Simulation summary

* alpha-silicon nitride (P31c), C_N center (site 4 of 4), 1 in 16: PBE maximum spin magnetic moment on a single atom 0.543 μB
* Ga2SeS, sheet: HSE06 (remark: doubtful) E_vac − E_CBM 3.16 eV
* 3C-silicon carbide (110) (F-43m), 4.6 Å film, hydrogen-capped: HSE06@PBE IP 5.88 eV
* GST124 (GeSb2Te4) (R-3m), (10-11) facet, 11.0 Å film: PBEsol (remark: doubtful) density of states N(E) averaged over approximately EF ± 0.2 eV 0.220 states/eV per atom
* InGa3AlP4As (Cm): B3LYP computed VBM–CBM gap 2.59 eV
* PtAuSn8 (C222), (010) surface, 5.9 Å film: PBE E_surf 0.26 J m-2
* SrGeTeS6 (P312): PBE volume per atom 25.5 A^3/atom
* titanium nitride (TiN), N_i× center, 32-atom cell, N-rich: AM05 (remark: doubtful: it includes the strain energy of another functional's geometry) E_f 4.05 eV
* germanium monosulfide (GeS), As_S center in a sheet, 1 in 16: PBE cell length a 3.720 Å, unit-cell edge length b 4.239 Å, geometric thickness (center to center of the outermost atoms) 2.831 Å, mean dopant–neighbour distance over the 3 closest atoms 2.618 Å, change in the in-plane area per atom -2.684 %
* germanium (Ge): GFN1-xTB (tight binding) volume per atom 24.4 A^3/atom [experiment: volume = 22.63 Å³/atom (298 K, diffraction)]
* TiNbSi4 (F222): PET-MAD-S 1.6 (machine-learned potential) volume per atom 14.2 A^3/atom
* 3R-copper indium oxide (11-20), 10.1 Å film: PBE E_surf 0.82 J m-2
* magnesium titanate (MgTiO3) (C2/m), V_Ti× center, 30-atom cell, from the pure elements: PBEsol E_f 14.78 eV
* Al4PN2As (Amm2): PET-OMat-S (machine-learned potential) mixing energy relative to Al4P3As and Al4N3As in the Amm2 structure 70.80 meV atom⁻¹
* InGaP2 (100) (Pmn2_1), 8.0 Å film: PBE IP 5.47 eV
* wurtzite magnesium telluride (10-10) (P6_3mc), 11.9 Å film: LDA IP 6.01 eV
* Ge5Si (010) (Imm2), 18.2 Å film, hydrogen-capped: PBE E_vac − E_CBM 3.89 eV
* NaBiSeTe (R3m), (11-20) surface, 6.5 Å film: HSE06 IP 5.08 eV
* WGeSi (Cm), neutral W vacancy (next to 8 Ge and 2 Si), 36-atom cell: LDA density of states N(E) averaged over approximately EF ± 0.4 eV 0.193 states/eV per atom
* In6AlGaN8 (Pm): PET-MAD-S 1.6 (machine-learned potential) shear modulus (VRH average) 65.93 GPa, Hill Young's modulus EH 172.3 GPa, maximum zone-centre vibrational frequency of the computational cell 691.9 cm-1, mixing energy relative to In3GaN4 and In3AlN4 in the Pm structure 0.155 meV atom⁻¹
* SnMgO2 (Aem2), isolated sheet, 3 layers: rVV10 IP 5.08 eV
* LiRhAl2 (I4/mmm), neutral Al-on-Li antisite, under +2% of biaxial strain in the (001) plane, 32-atom cell, from the pure elements: PBE E_f 0.88 eV
* Cd2AsPSe6, isolated sheet: HSE06@PBE computed widest gap in the density of states around EF 2.189 eV, computed ε(lowest unoccupied) − ε(highest occupied) 2.189 eV
* Cd4S2SeTe (R3m), V_Te× center, 32-atom cell, from the pure elements: WC (remark: doubtful: it includes the strain energy of another functional's geometry) E_f 1.64 eV